First-principles data

| formula | symmetry | case | measured | method | remark | result |
|---|---|---|---|---|---|---|
| AlInCu<sub>2</sub>O<sub>4</sub> | P-3m1, trigonal | - | - | WC | - | mean electron mass 0.50 electron masses |
| AlFeLa<sub>2</sub>O<sub>6</sub> | P4/mmm, tetragonal | pressurized to 20 GPa | - | GGA-PBEsol | - | volume 10.0 Å³ per atom |
| HfSSe | - | free-standing 2D crystal | - | r2SCAN meta-GGA | - | mean electron mass 0.42 electron masses |
| GaZn<sub>2</sub>AgO<sub>4</sub> | P2/m, monoclinic | pressurized to 6 GPa | - | PBE+D3 | - | hole mass (harmonic mean over directions) 0.663 m_e |
| Pb2GeSiO8 | I-4 | - | - | SevenNet-l3i5 (machine-learned potential) | - | shear modulus (Hill average) 26.58 GPa; Young's modulus (Hill average) 73.65 GPa; elastic constant C11 214.1 GPa; elastic constant C12 138.3 GPa; elastic constant C13 77.06 GPa; elastic constant C33 93.41 GPa |
| B<sub>2</sub>NP | R3m, rhombohedral | (11-20) biaxial strain, ε = -0.8% | - | DFT-LDA | - | volume 8.4 Å³ per atom |
| Sn<sub>2</sub>Mn<sub>3</sub>V<sub>3</sub> | Amm2, orthorhombic | (001) biaxial strain, ε = +0.8% | - | SevenNet-l3i5 (machine-learned potential) | - | volume 14.7 Å³ per atom |
| K3TeF | Pm-3m | +2.4% biaxial strain in the (001) plane | - | PET-OMat-S (machine-learned potential) | - | energy relative to the unstrained cell 4.421 meV/atom; mean in-plane stress, positive in tension 0.878 GPa |
| Al<sub>2</sub>NiTa | I4/mmm, tetragonal | pressurized to 6 GPa | - | GGA-PBEsol | - | density of states within about 0.2 eV of the Fermi level 0.758 states/eV per atom; mean Fermi velocity 2.811 10⁵ m/s |
| Ga<sub>2</sub>In<sub>4</sub>As<sub>3</sub>Sb<sub>3</sub> | Amm2, orthorhombic | pressurized to 3 GPa | - | r2SCAN meta-GGA | - | volume 23.5 Å³ per atom |
| Ti<sub>2</sub>PbCaO<sub>5</sub>Se | Amm2, orthorhombic | - | - | r2SCAN meta-GGA | doubtful | mean electron mass 0.96 electron masses |
| SrTiGeO5 | P21/c | +2.4% biaxial strain in the (001) plane, other dimensions held | - | GGA-PBEsol | - | mean electron mass 1.09 electron masses |
| NaPSe<sub>2</sub> | C2/m, monoclinic | - | - | r2SCAN meta-GGA | - | calculated band gap 0.73 eV |
| Y2Mn2O7 | Fd-3m | no spin | - | LDA (VWN)+U | doubtful: it includes the strain energy of another functional's geometry | energy relative to the ferromagnetic start 2472 meV per Mn atom |
| LaTeCl | P4/nmm, tetragonal | - | - | r2SCAN meta-GGA | - | volume 28.8 Å³ per atom |
| Co<sub>3</sub>Fe<sub>3</sub>Si<sub>2</sub> | R3m, rhombohedral | (0001) biaxial strain, ε = -1.5% | unstrained Fe1.5Co1.5Si (alloy, Fm-3m): saturation moment per atom = 1.405 μB (1.8 K, SQUID magnetometry) | WC | - | net moment 1.28 μB per atom |
| RbCsTeI<sub>6</sub> | F-43m, cubic | +4.5% [001] uniaxial strain, lateral dimensions fixed | - | GGA-PBE | - | mean electron mass 0.35 electron masses |
| CuSn3O4 | - | sheet | - | GGA-PBEsol | doubtful | net moment 0.06 μB per atom |
| post-perovskite calcium ruthenium trioxide | - | - | CaRuO3 (Pnma): volume = 11.29 Å³/atom (diffraction) | SevenNet-0 (machine-learned potential) | - | volume 11.5 Å³ per atom |
| zinc blende germanium carbide | - | (001) biaxial strain, ε = -1% | - | revPBE+D3(BJ) | - | energy relative to the unstrained cell 2.752 meV/atom; mean in-plane stress, positive in tension -3.780 GPa |
| YKS<sub>2</sub> | R-3m, rhombohedral | - | - | MACE-MPA-0+D3(BJ) (machine-learned potential) | - | energy of formation -2.04 eV per atom |
| Al<sub>2</sub>Ta | Cmmm, orthorhombic | - | - | GGA-PBE | - | density of states within about 0.2 eV of the Fermi level 0.459 states/eV per atom |
| NbAlPb<sub>2</sub>O<sub>6</sub> | Pmm2, orthorhombic | (001) biaxial strain, ε = +0.75% | - | DFT-LDA | - | lattice constant a 3.932 Å; lattice constant b 7.796 Å; lattice constant c 3.908 Å; density 8.738 g/cm³; mean distance to the nearest neighbour 2.040 Å; shortest distance from Al to its first shell of neighbours 1.921 Å |
| wurtzite gallium nitride | P6<sub>3</sub>mc, hexagonal | (10-10) biaxial strain, ε = +1.6% | unstrained GaN (P63mc): volume = 11.52 Å³/atom (diffraction) | Tersoff (force field) | - | volume 11.6 Å³ per atom |
| Ga<sub>2</sub>InScO<sub>6</sub> | R3, rhombohedral | (0001) biaxial strain, ε = +0.75% | - | PBE0 | - | calculated smallest direct gap 5.232 eV |
| Cu<sub>2</sub>S (copper(I) sulfide) | Pn-3m, cubic | - | - | revPBE | doubtful | shear modulus (Hill average) 3.89 GPa; Young's modulus (Hill average) 11.44 GPa; elastic constant C11 69.32 GPa; elastic constant C12 62.73 GPa; elastic constant C44 4.35 GPa; Poisson's ratio (Hill average) 0.471 |
| Ni (nickel) | I4/mmm, tetragonal | pressurized to 2 GPa | Ni (Fm-3m) at ambient pressure: ordered moment = 0.62 μB (for Ni, neutron scattering) | DFT-LDA | - | mean Fermi velocity 3.216 10⁵ m/s; largest spin moment on one atom 0.601 μB |
| TiZrMg<sub>4</sub>O<sub>8</sub> | C2/m, monoclinic | - | - | r2SCAN meta-GGA | doubtful | hole mass (harmonic mean over directions) 1.886 m_e |
| MoSSe | P-6m2, hexagonal | (0001) biaxial strain, ε = -0.75% | - | PBE+D3(BJ) | - | strain normal to the (0001) plane 0.284 % |
| Al<sub>3</sub>LuO<sub>6</sub> | R3, rhombohedral | lattice parameters set to GaAl<sub>3</sub>O<sub>6</sub> values | - | MACE-MPA-0 (machine-learned potential) | - | lowest optical phonon at the zone centre (negative if imaginary) 165.1 cm⁻¹ |
| CsRbLu2Se4 | P-1 | P-1 order | - | PBE+D3(BJ) | doubtful: it includes the strain energy of another functional's geometry | energy relative to the C2/m order 0.545 meV/atom |
| In<sub>2</sub>O<sub>3</sub> (indium oxide) | C2/m, monoclinic | - | In2O3 (R-3c): volume = 12.61 Å³/atom (diffraction) | GGA-PBEsol | - | volume 12.3 Å³ per atom |